TiCo3Pd5 in Imm2 / GGA-PBEsol / magnetic moment 0.58 μ_B/atom
K2MoOCl5 in I4mm, uniaxial strain ε = -1% along [100] / SevenNet-l3i5+D3(BJ) (machine-learned potential) / cell volume per atom 25.7 Å^3/atom; vs expt.: unstrained K2MoOCl5 (Pnma): volume = 25.21 Å³/atom (diffraction)